Calculated properties

CsCl-type CsI (Pm-3m) by DFT-HSE06 → mean atomic volume 50.0 A^3/atom [experimental value: volume 47.62 Å³/atom (diffraction)]
BaMnF4 (Cmc21) by optB86b-vdW → mean atomic volume 15.8 A^3/atom [experimental value: volume 15.93 Å³/atom (255 K, diffraction)]
chalcopyrite copper indium sulfide by rev-vdW-DF2 → mean atomic volume 21.5 A^3/atom [experimental value: volume 21.04 Å³/atom (diffraction)]
zinc manganite (I4$_{1}$/amd, #141) by DFT-r2SCAN → mean atomic volume 10.8 A^3/atom [experimental value: volume 10.80 Å³/atom (diffraction)]
Rh2FeSn (I4/mmm) by PBE0 → mean atomic volume 14.9 A^3/atom
BaAl$_{4}$Se$_{7}$ (Pc, #7) by r²SCAN0 → mean atomic volume 26.6 A^3/atom [experimental value: volume 25.32 Å³/atom (93 K, diffraction)]
YGa$_{2}$ (P6/mmm, #191) by PBE0 → mean atomic volume 20.9 A^3/atom [experimental value: volume 21.05 Å³/atom (diffraction)]
B2 RhGa (Pm$\bar{3}$m, #221) by PET-OMat (a learned potential that was trained on PBE), at its own relaxed structure and not DFT's → mean atomic volume 14.0 A^3/atom [experimental value: volume 13.55 Å³/atom (diffraction)]
double perovskite barium gadolinium niobate (I4/m, #87) by DFT (LDA) → mean atomic volume 14.6 A^3/atom [experimental value: volume 15.33 Å³/atom (diffraction)]
pyrite iron(II) disulfide by rVV10 → mean atomic volume 13.7 A^3/atom [experimental value: volume 13.25 Å³/atom (295 K, diffraction)]
bcc rubidium by DFT-HSE06 → mean atomic volume 94.0 A^3/atom [experimental value: volume 87.10 Å³/atom (5 K, diffraction)]
mercurous fluoride (I4/mmm, #139) by vdW-DF-cx → mean atomic volume 18.6 A^3/atom [experimental value: volume 18.25 Å³/atom (diffraction)]